Calculations on intermetallic Tb$_{2}$Pd$_{2}$In(100) [P4/mbm, tetragonal] (3.8 Å thick film) with r2SCAN meta-GGA (remark: doubtful: the cell isn't fully relaxed) yield a work function of 3.0 eV.
Calculations on the (100) surface of BaPtNiAl5 [Imm2] (4.1 Å film) with mBEEF yield a work function of 3.2 eV.
With r2SCAN meta-GGA, we obtain for intermetallic Sc$_{5}$PtIn$_{4}$(101) [P4/mmm, tetragonal] (9.6 Å thick film) a work function of 3.5 eV.
Calculations on a (010)-oriented surface of TaRhGe (tantalum rhodium germanide) [Pnma, orthorhombic] (5.7 Å thick film) with r2SCAN meta-GGA yield a work function of 4.7 eV.
Calculations on a two-dimensional crystal of TaSe$_{2}$ (tantalum selenide) [R-3m, rhombohedral] (4L) with rVV10 yield a work function of 4.8 eV. When TaSe2 (P63/mmc) is measured, the work function is 5.5 eV (film, 4 layers, in-situ ultraviolet photoemission).
With r2SCAN meta-GGA, we obtain for intermetallic HfNi$_{8}$(110) [I4/mmm, tetragonal] (10.7 Å thick film) (remark: doubtful) a work function of 4.6 eV.
Calculations on PtSbSe(001) [P2$_{1}$3, cubic] (12.7 Å thick film) with rev-vdW-DF2 yield a work function of 4.8 eV.
Calculations on intermetallic Ta$_{4}$WMo(110) [P4/mmm, tetragonal] (9.1 Å thick film) with r2SCAN meta-GGA yield a work function of 4.8 eV.
With WC, we obtain for the (101) surface of Ba4AsP [P4/mmm] (17.6 Å film) (remark: doubtful: the pseudopotential, basis or grid may have caused an error) a work function of 1.4 eV.
Calculations on intermetallic NbVRu$_{2}$(110) [P4/mmm, tetragonal] (6.2 Å thick film) with MS-B86bl yield a work function of 4.5 eV.
With SCAN+rVV10, we obtain for a slab cut parallel to the (001) plane of intermetallic Mg$_{2}$Pd$_{2}$Ga$_{3}$ (thickness ≈ 12 Å, indices referred to the ordered cell, In substituted for the outermost Ga) a work function of 4.0 eV.
Calculations on MnP-type PtSi(110) (4.5 Å thick film) with r2SCAN meta-GGA yield a work function of 5.1 eV. When PtSi (Pnma) is measured, the work function is 4.97 eV.
With r2SCAN meta-GGA, we obtain for the (11-20) surface of Sc2GeTe [R3m] (7.9 Å film) a work function of 4.0 eV.
With r2SCAN meta-GGA, we obtain for the (101) surface of Ti3WNi2 [P4/mmm] (11.7 Å film) a work function of 4.1 eV.
Calculations on the (100) surface of Ni2Si [P4/nmm] (8.5 Å film) with r²SCAN+rVV10 yield a work function of 4.9 eV. Experimentally, Ni2Si (Pnma) has a work function of 4.94 eV.
With DFT (PBEsol), we obtain for the (100) surface of FeRhPd [P4/nmm] (6.7 Å film) a work function of 4.5 eV.